KBeP3O9 (P212121): calculated and measured properties

Volume: calculated: r²SCAN+rVV10 13.49 Å³/atom; r²SCAN 13.84 Å³/atom | lab: 13.77 Å³/atom (diffraction)